DFT results

Calculations on ordered KTa0.5Nb0.5Te2 (#187) with r²SCAN+rVV10 yield a formation energy of -0.7 eV/atom.

Calculations on CaPbBi2Mn4Al2O16 (#6) with r²SCAN+U+rVV10 yield a formation energy of -2.2 eV/atom.

With r2SCAN meta-GGA, we obtain for La2WN3 (#71) a formation energy of -1.3 eV/atom.

Calculations on Nb12SnSi5C6 (#189) with r2SCAN meta-GGA yield a formation energy of -0.6 eV/atom.

With r2SCAN meta-GGA, we obtain for Zr5Cd2B8 (#164) a formation energy of -0.9 eV/atom.

Calculations on ScPt3 (P63/mmc) with r2SCAN meta-GGA yield a formation energy of -1.0 eV/atom. As measured, ScPt3 (Pm-3m) has a formation enthalpy of -380 kJ/mol.

With r2SCAN meta-GGA, we obtain for MgHf3N4 (#194) a formation energy of -1.8 eV/atom.

With r2SCAN meta-GGA, we obtain for HfZrSe (P4/nmm) a formation energy of -1.0 eV/atom.

Calculations on TaW5TcO21 (#4) (ISPIN = 1) with r2SCAN meta-GGA yield a formation energy of -2.2 eV/atom.

With r2SCAN meta-GGA, we obtain for Mg6Ti9N16 (#166) a formation energy of -1.6 eV/atom.

With r2SCAN meta-GGA, we obtain for ZnBeSe2 (#6) a formation energy of -0.9 eV/atom.

With r²SCAN+rVV10, we obtain for Bi23MoAs8Te24 (#1) a formation energy of -0.1 eV/atom.